GaIn2N3 (P3m1)
functional: DFT-HSE06
calculated widest gap near the Fermi level: 0.959 eV
calculated gap between filled and empty levels: 0.959 eV

wurtzite magnesium telluride, neutral missing magnesium atom, 36 atoms/cell
functional: PBE0
calculated widest gap near the Fermi level: 2.482 eV
calculated gap between filled and empty levels: 0.855 eV
net spin moment of the cell: 2 μB
largest spin moment on one atom: 0.298 μB
expt.: undoped MgTe (β, wurtzite, P63mc): band gap 3.49 eV (direct)

TaNbN2 (Imm2), Hf substituting for Ta, 1 in 9
functional: DFT-PBE
calculated widest gap near the Fermi level: 0.415 eV
calculated gap between filled and empty levels: 0.000 eV

ordered CuIn0.5Al0.5O2 (P-3m1), neutral missing oxygen atom (next to 3 Al and 1 Cu), 32 atoms/cell
functional: RPBE
calculated widest gap near the Fermi level: 0.583 eV
calculated gap between filled and empty levels: 0.583 eV

scandium(III) sulfide (Fddd), lead substituting for scandium (site 2 of 2), substitution level 1/16
functional: DFT-PBEsol
calculated widest gap near the Fermi level: 0.529 eV
calculated gap between filled and empty levels: 0.000 eV
expt.: undoped Sc2S3 (Fddd): band gap 2.53 eV (powder, diffuse reflection spectroscopy)

ilmenite-type ZnTiO3 (R-3), neutral Zn vacancy, 40-atom cell
functional: DFT-r2SCAN
calculated widest gap near the Fermi level: 3.399 eV
calculated gap between filled and empty levels: 0.000 eV
expt.: undoped ZnTiO3 (R-3): band gap 3.1 eV

RbLaS2 (R-3m), under -2% of biaxial strain in the (0001) plane
functional: DFT-PBEsol
calculated widest gap near the Fermi level: 2.447 eV
calculated gap between filled and empty levels: 2.447 eV
expt.: RbLaS2 (R-3m): band gap 3.84 eV (doped, band edge in photoluminescence excitation)

BiLaO3 (R3c), lead substituting for bismuth, substitution level 1/6
functional: HSE06@PBE
calculated widest gap near the Fermi level: 2.916 eV
calculated gap between filled and empty levels: 0.839 eV
net spin moment of the cell: 0.997 μB
largest spin moment on one atom: 0.184 μB